W<sub>5</sub>V<sub>3</sub> (Im-3m), -0.75% biaxial strain in the (110) plane
functional: DFT-r2SCAN
remark: without LO-TO splitting
top zone-centre optical mode: 311 cm⁻¹

RuZrBr<sub>6</sub> (P31m), on the lattice of ZrRuI6
functional: rVV10
remark: without LO-TO splitting
top zone-centre optical mode: 233 cm⁻¹

Cu<sub>4</sub>ZrCd (F-43m)
functional: DFT-HSE06
bulk modulus: 125 GPa

Ga<sub>6</sub>CdZn<sub>2</sub>Hf<sub>3</sub> (C2/m)
functional: WC
remark: doubtful: it includes the strain energy of another functional's geometry
formation energy from the elements: -0.38 eV/atom

V<sub>2</sub>TiN (P4/nmm)
functional: DFT-HSE06
computed VBM–CBM gap: 0.00 eV

bixbyite In2O3 (Ia-3)
functional: DFT (LDA)
computed lowest direct band-gap energy E<sub>dir</sub>: 0.960 eV
lab value: optical gap 3.7 eV

antifluorite Na2Se (Fm-3m)
functional: DFT-r2SCAN
volume per atom: 26.0 Å³ per atom
lab value: volume 26.31 Å³/atom (diffraction)

Heusler InPd<sub>2</sub>Ti
functional: BEEF-vdW
remark: without LO-TO splitting
top zone-centre optical mode: 175 cm⁻¹

Tl<sub>2</sub>AgKO<sub>2</sub> (Cm), on the lattice of KNaTl2O2
functional: EV93
computed VBM–CBM gap: 0.81 eV

WNi3 (Pm-3m)
functional: DFT-PBEsol
magnetic moment: 0.39 Bohr magnetons per atom

TiBaLi<sub>2</sub>O<sub>4</sub> (I-42m)
functional: sX-LDA
computed VBM–CBM gap: 5.88 eV

Cu<sub>6</sub>ZnMg<sub>2</sub>Ba<sub>3</sub> (C2/m)
functional: DFT-HSE06
remark: doubtful: it includes the strain energy of another functional's geometry
ΔE<sub>mix</sub> vs. R-3m BaMgCu<sub>2</sub> and R-3m BaZnCu<sub>2</sub>: 3.264 meV/atom

YAsO3 (R3m)
functional: SCAN
volume per atom: 17.3 Å³ per atom

NbV2Au3 (P4/mmm)
functional: SCAN
formation energy from the elements: -0.16 eV/atom

Ga<sub>3</sub>PAs<sub>2</sub> (Pmm2)
functional: DFT-PBEsol
volume per atom: 21.8 Å³ per atom

WCa<sub>3</sub>O<sub>6</sub> (C2/m)
functional: PET-MAD-S 1.6+D3(BJ) (machine-learned potential)
volume per atom: 12.9 Å³ per atom
lab value: WCa3O6 (P21/c): volume 12.91 Å³/atom (diffraction)